Computed values

- WMoS4 [#187]: HSE06@PBE computed energy gap 1.3 eV [measured: WMoS4 (alloy, P63/mmc): band gap 1.4 eV (photoluminescence at ambient conditions)]
- rhombohedral LaOF: HSE06@PBE computed lowest direct bandgap 6.644 eV